GW (G₀W₀@PBE) run on cubic BaTiO₃ finished: calculated band gap = 3.04 eV; vs lab value: band gap 3.41 eV (thermal gap from high-temperature equilibrium conductivity (above 600 C), conductivity minimum vs PO2)
HSE06 run on stannite Cu₂ZnGeSe₄ [No. 121] finished: calculated band gap = 0.50 eV; vs lab value: Cu2ZnGeSe4 (tetragonal): band gap 1.63 eV
HSE06@PBE run on GeSi2N4 [Pm], -2.25% biaxial strain in the (010) plane finished: calculated band gap = 5.05 eV
PBEsol run on CoNiB₂ (cobalt nickel boride) [No. 38], (001) biaxial strain, ε = -3% finished: calculated band gap = 0.00 eV
HSE06 run on alpha-quartz SiO2 [P3221], +1.6% biaxial strain in the (0001) plane finished: calculated band gap = 7.90 eV; vs lab value: unstrained SiO2 (quartz, P3121): band gap 9.0 eV (approximate)
LAK run on ScInAl₂O₆ (scandium indium aluminum oxide) [No. 164] finished: calculated band gap = 3.90 eV
rev-vdW-DF2 run on NbVN₂ (niobium vanadium nitride) [No. 51], (010) biaxial strain, ε = +0.5% finished: calculated band gap = 0.00 eV
rSCAN run on GaAlN2 [P3m1] finished: calculated band gap = 3.53 eV
HSE06 run on TaNbV₂O₁₀ (tantalum niobium vanadium oxide) [No. 6], (100) biaxial strain, ε = +2.4% finished: calculated band gap = 3.03 eV
r2SCAN0 run on Ca₂ZrTiO₆ (calcium zirconium titanium oxide) [No. 225] finished: calculated band gap = 5.10 eV
GW (G₀W₀@PBE) run on Ba₂H₃NO₆ [No. 189] finished: calculated band gap = 5.78 eV
PBEsol run on Co-Au-Sn compound Co₃Au₃Sn₂ [No. 187], (0001) biaxial strain, ε = +1.5% finished: calculated band gap = 0.00 eV
GLLB-SC run on CsGaS₂-mC16, (001) biaxial strain, ε = -1.2% finished: calculated band gap = 5.51 eV
HSE06@PBE run on InGa2As3 [Imm2], at 1 GPa finished: calculated band gap = 0.91 eV
HSE06@PBE run on Cd₄Zn₂S₃Se₃ [No. 156] finished: calculated band gap = 1.41 eV
PBEsol0 run on FeScO3 [R32] finished: calculated band gap = 4.76 eV
PBE+D3(BJ) run on CdSnCu2S4 [C2] finished: calculated band gap = 0.00 eV; vs lab value: CdSnCu2S4 (stannite, I-42m): band gap 1.29 eV (direct)
revPBE run on PdAu [R-3m], +2.25% biaxial strain in the (0001) plane finished: calculated band gap = 0.00 eV
PBEsol run on InAl₄PN₆ [No. 156], fixed InAl₄BN₆ cell finished: calculated band gap = 0.00 eV
PBE0@PBE run on LuAlO₃ (lutetium aluminum oxide) [No. 160], (0001) biaxial strain, ε = -1% finished: calculated band gap = 6.27 eV
r2SCAN+D3(BJ) run on ZnCl₂ (zinc chloride), isolated sheet, biaxial in-plane strain ε = +2% finished: calculated band gap = 5.28 eV
r2SCAN+rVV10 run on GeSi₂O₆ [No. 21], -0.75% axial strain in the [001] direction finished: calculated band gap = 5.24 eV
PBE run on Co-Cu-Sn compound Co₃Cu₃Sn₂ [No. 166] finished: calculated band gap = 0.00 eV
HSE06@PBE run on MgZnO₂ (magnesium zinc oxide) [No. 156], (0001) biaxial strain, ε = -0.8% finished: calculated band gap = 3.30 eV; vs lab value: MgZnO2 (alloy, P63mc): band gap 4.5 eV (film)